{"compound": "NiCoSi4", "space_group": "P4/mmm", "system": "+1.5% uniaxial strain along [001]", "method": "AM05", "N(E) within ~0.2 eV of EF [states/eV per atom]": 0.187, "strain energy Es [meV/atom]": 1.226, "axial stress under uniaxial loading (tensile positive) [GPa]": 2.135}
{"compound": "3C-SiC", "space_group": "F-43m", "measured": "electron mass 0.345 m_e (cubic, average mass at X valley)", "method": "GFN1-xTB (tight binding)", "electron band mass [m_e]": 0.43}
{"compound": "MnAgSi", "space_group": "F-43m", "method": "GGA-PBEsol", "net magnetic moment μ [μB/atom]": 1.33}
{"compound": "TaVH", "space_group": "Cm", "method": "GGA-PBEsol", "atomic volume [Å³ per atom]": 11.1}
{"compound": "NiRu11", "space_group": "P-6m2", "method": "GGA-PBE", "cell length a [Å]": 2.713, "unit-cell parameter c [Å]": 25.54, "ρ_calc [g/cc]": 11.94, "nearest-neighbor distance averaged over all atoms [Å]": 2.634}
{"compound": "PbSiC2", "space_group": "R3m", "method": "GGA-PBE", "cell length a [Å]": 3.419, "unit-cell parameter c [Å]": 17.04, "ρ_calc [g/cc]": 7.490, "nearest-neighbor distance averaged over all atoms [Å]": 1.983, "shortest Si–neighbor distance in the first coordination shell [Å]": 1.844, "first-shell Si bond distance (max.) [Å]": 2.047}
{"compound": "Sn2WZrS4", "space_group": "P-6m2", "system": "+2.25% biaxial strain in the (0001) plane", "method": "rSCAN", "N(E) within ~0.2 eV of EF [states/eV per atom]": 0.379}
{"compound": "Fe2Mn", "space_group": "C2/m", "system": "-0.8% biaxial strain in the (010) plane", "method": "GGA-PBEsol", "cell length a [Å]": 7.653, "b [Å]": 3.468, "unit-cell parameter c [Å]": 2.430, "ρ_calc [g/cc]": 8.985, "nearest-neighbor distance averaged over all atoms [Å]": 2.409, "shortest Mn–neighbor distance in the first coordination shell [Å]": 2.422}
{"compound": "NiIrSi", "space_group": "F-43m", "method": "GGA-PBE", "N(E) within ~0.2 eV of EF [states/eV per atom]": 0.882, "average Fermi velocity [10⁵ m/s]": 3.367}
{"compound": "PbMg4P2As2", "space_group": "P4/mmm", "method": "GGA-PBE", "calculated E_gap [eV]": 0.00}
{"compound": "FeY2NaO6", "space_group": "R-3", "method": "r²SCAN", "electron band mass [m_e]": 1.91}
{"compound": "rock-salt hafnium(III) nitride", "measured": "volume 11.53 Å³/atom (diffraction)", "method": "GGA-PBE", "atomic volume [Å³ per atom]": 11.8}
{"compound": "GeSi2O6", "space_group": "C222", "method": "GGA-PBE", "remark": "doubtful", "shortest Ge–neighbor distance in the first coordination shell [Å]": 1.744, "first-shell Ge bond distance (max.) [Å]": 1.744}
{"compound": "calcium metavanadate", "space_group": "C2/m", "system": "+1% uniaxial strain along [001]", "method": "HSE", "calculated E_gap [eV]": 4.49}
{"compound": "2H-aluminium nitride", "system": "+2% uniaxial strain along [0001], other dimensions held", "method": "mBJ", "harmonic mean of the directional hole effective masses [m_e]": 0.850}
{"compound": "Ba2ZrSnO6", "space_group": "P4/mmm", "system": "at 6 GPa", "measured": "BaZr0.5Sn0.5O3 (alloy, Pm-3m) at ambient pressure: band gap 4.2 eV (UV-vis diffuse reflectance at room temperature)", "method": "GLLB-SC", "calculated min. direct gap [eV]": 6.096}
{"compound": "β-Ge3N4", "space_group": "P63/m", "system": "+2% biaxial strain in the (0001) plane", "measured": "unstrained Ge3N4 (Fd-3m): highest zone-centre phonon 856 cm⁻¹ (powder, Raman spectroscopy)", "method": "GGA-PBE", "remark": "without LO-TO splitting", "highest optical phonon frequency at Γ [cm⁻¹]": 831}
{"compound": "CsCl-type HgMn", "measured": "volume 18.21 Å³/atom (diffraction)", "method": "GGA-PBE", "atomic volume [Å³ per atom]": 18.1}
{"compound": "WGeSi", "space_group": "Cmcm", "system": "-0.8% uniaxial strain along [100]", "method": "LDA", "atomic volume [Å³ per atom]": 13.9}
{"compound": "ordered Ga0.5Al0.5N", "space_group": "R3m", "system": "+3% biaxial strain in the (0001) plane, other dimensions held", "method": "LDA", "calculated min. direct gap [eV]": 2.444}
{"compound": "Ni2CoMo", "space_group": "F-43m", "method": "BLYP", "calculated E_gap [eV]": 0.00}
{"compound": "Cu3O2Se", "space_group": "P-6m2", "method": "GGA-PBEsol", "cell length a [Å]": 3.475, "unit-cell parameter c [Å]": 15.39, "ρ_calc [g/cc]": 6.222, "nearest-neighbor distance averaged over all atoms [Å]": 1.936, "shortest Se–neighbor distance in the first coordination shell [Å]": 1.838, "first-shell Se bond distance (max.) [Å]": 1.838}
{"compound": "MoIrLi2O6", "space_group": "R-3", "method": "GGA-PBE", "ρ_calc [g/cc]": 6.427, "nearest-neighbor distance averaged over all atoms [Å]": 1.947, "cell length a [Å]": 5.149, "unit-cell parameter c [Å]": 13.44, "average of the 6 shortest interatomic distances from the Mo site [Å]": 1.933}
{"compound": "GaSe", "system": "sheet, +1.6% uniaxial strain along a shortest lattice vector, other dimensions held", "method": "GGA-PBEsol", "E_vac − E_CBM [eV]": 3.93}
{"compound": "InScSi2O7", "space_group": "C2", "method": "GGA-PBEsol", "atomic volume [Å³ per atom]": 11.8}
{"compound": "AlSbP2F2", "space_group": "P2/m", "method": "PET-MAD-S 1.6 (machine-learned potential)", "formation energy [eV atom⁻¹]": -1.09}
{"compound": "NiCoF4", "space_group": "Cmmm", "method": "mBJ", "maximum local spin moment [Bohr magnetons]": 2.854}
{"compound": "ordered Zn0.5Hg0.5Te", "space_group": "P4/mmm", "method": "GGA-PBEsol", "K0 [GPa]": 62}
{"compound": "Ni2Hf3Si3", "space_group": "Cmcm", "system": "+0.5% biaxial strain in the (001) plane", "method": "PBE+SOC", "N(E) within ~0.4 eV of EF [states/eV per atom]": 0.476}
{"compound": "pyrite-type RhSe2", "space_group": "Pa-3", "measured": "density 8.03 g/cm³ (pyrite, powder, experimental density), a = 6.002 Å (pyrite)", "method": "GGA-PBE", "ρ_calc [g/cc]": 7.696, "nearest-neighbor distance averaged over all atoms [Å]": 2.526, "cell length a [Å]": 6.083, "average of the 6 shortest interatomic distances from the Rh site [Å]": 2.526}
{"compound": "RuVZrSi2", "space_group": "I-4m2", "method": "GGA-PBEsol", "N(E) within ~0.2 eV of EF [states/eV per atom]": 0.984}
{"compound": "TiHfSr2O6", "space_group": "Pmm2", "method": "MACE-MPA-0 (machine-learned potential)", "atomic volume [Å³ per atom]": 13.4}